Calculated properties

α-IrNa₂O₃ by LDA => mean atomic volume 10.7 Å³ per atom
intermetallic VCo₃ [P6₃/mmc, hexagonal] by vdW-DF-cx => mean atomic volume 10.5 Å³ per atom; vs observed: VCo3 (P6/mmm): volume 11.21 Å³/atom (diffraction)
hcp Zn by MS2 => cell parameter a 2.582 Å, lattice constant c 4.857 Å; vs observed: a = 2.66, c = 4.94 Å (hcp, 298 K)
B₃Cd₄LuO₁₀ [Cm, monoclinic] by HSEsol => cell parameter a 7.844 Å, b-axis length 15.582 Å, lattice constant c 3.422 Å, β angle 99.71 degrees